First-principles data

When CsTiI3 in No. 194 (+1% biaxial strain parallel to (10-10)) is calculated with MACE-MPA-0 (machine-learned potential), the volume is 41.8 Å³ per atom.
We ran TPSS on HfZrB2 in P4/mmm and found that its volume is 14.3 Å³ per atom.
When Y3RuGa3Ge2 in No. 189 is calculated with DFT-r2SCAN, the volume is 19.7 Å³ per atom.
We ran PET-OMat-S (machine-learned potential) on ZnTlGaSe2Te2 in No. 5 and found that its volume is 31.0 Å³ per atom.
When Cd3BeS2Te2 in No. 6 is calculated with PET-OMat-S (machine-learned potential), the volume is 27.6 Å³ per atom.
When GaAlSe2 in I4/mcm (+1.5% biaxial strain in the (001) plane) is calculated with DFT-HSE06, the volume is 24.3 Å³ per atom.
When Cu2SiSe4 in No. 121 (+1.6% biaxial strain parallel to (110)) is calculated with DFT-PBEsol, the volume is 21.4 Å³ per atom.
When HgGa4As4Se in No. 160 is calculated with DFT-HSE06, the volume is 24.0 Å³ per atom.
We ran SevenNet-l3i5 (machine-learned potential) on NaAgGaAlO4 in C2 and found that its volume is 13.4 Å³ per atom.
When ordered YAuSi0.25Ge0.75 in No. 8 (+1.2% biaxial strain parallel to (010)) is calculated with DFT-r2SCAN, the volume is 21.1 Å³ per atom.
We ran DFT-PBEsol on Ca2PtNi3 in R-3m and found that its volume is 15.6 Å³ per atom.
We ran SevenNet-0 (machine-learned potential) on Hf5C4S in No. 166 and found that its volume is 13.4 Å³ per atom.
When Nb4Li3 in No. 191 is calculated with PET-OMat-S (machine-learned potential), the volume is 16.6 Å³ per atom.
We ran rVV10 on C14H12Cl6Si2 in No. 2 (1 GPa) (remark: doubtful: the cell isn't fully relaxed) and found that its volume is 12.3 Å³ per atom. Measurements on C14H12Cl6Si2 (P-1) at ambient pressure find a volume of 13.78 Å³/atom (293 K, diffraction).
We ran SevenNet-0 (machine-learned potential) on SrCaPd8Sn4 in I422 and found that its volume is 20.5 Å³ per atom.
When GaBr2I in No. 194 is calculated with DFT-PBEsol (remark: doubtful: it relaxed to a cell whose proportions differ from the given one's by over 8%), the volume is 38.3 Å³ per atom.
We ran PET-OMAD-S (machine-learned potential) on Sn3SeTe2 in No. 139 and found that its volume is 29.5 Å³ per atom.
We ran DFT-PBEsol on dihafnium sulfide (Hf2S) in No. 194 and found that its volume is 18.8 Å³ per atom.
We ran PET-MAD-S 1.6 (machine-learned potential) on ordered Rb0.5K0.5PbSb in No. 156 and found that its volume is 39.4 Å³ per atom.
When TiIrSi in Pnma is calculated with DFT-PBEsol, the volume is 14.3 Å³ per atom.
When C3H3N7O3 in P-1 is calculated with r²SCAN+D3(BJ), the volume is 10.7 Å³ per atom. Measurements on C3H3N7O3 (P-1) find a volume of 10.86 Å³/atom (150 K, diffraction).
When magnesium gallate (MgGa2O4) in No. 160 is calculated with MS1, the volume is 10.4 Å³ per atom.
When Mg2Y2O5 in No. 194 is calculated with MACE-MPA-0 (machine-learned potential), the volume is 14.7 Å³ per atom.
When ordered Mg0.5Zn0.5Pt3 in No. 225 (-2.4% biaxial strain parallel to (111)) is calculated with rVV10, the volume is 15.3 Å³ per atom.
We ran DFT-PBEsol on Mo2NiPt in No. 25 (2 GPa) and found that its volume is 13.8 Å³ per atom.
We ran WC on 15R-zinc sulphide and found that its volume is 19.2 Å³ per atom. When it is measured, the volume is 19.85 Å³/atom (15-layer polytype, diffraction).
We ran PET-OMat-S (machine-learned potential) on RbNa2P in No. 59 and found that its volume is 30.8 Å³ per atom.
When SrPt2As in No. 122 is calculated with PET-MAD-S 1.6 (machine-learned potential), the volume is 27.1 Å³ per atom.
When Sr2LuSbO6 in C2/m is calculated with DFT-r2SCAN, the volume is 13.8 Å³ per atom.
We ran PET-OMat-S (machine-learned potential) on Nb3B4 in No. 71 (+2% biaxial strain parallel to (100)) and found that its volume is 10.9 Å³ per atom. In the lab, unstrained Nb3B4 (Immm) shows a volume of 10.97 Å³/atom (diffraction).
We ran SevenNet-l3i5+D3(BJ) (machine-learned potential) on C28H24N2O4S4 in No. 2 (2 GPa) and found that its volume is 8.9 Å³ per atom. Experiment gives C28H24N2O4S4 (P-1) at ambient pressure a volume of 10.78 Å³/atom (296 K, diffraction).
We ran DFT-r2SCAN on BaCa2Sn in No. 63 and found that its volume is 40.0 Å³ per atom.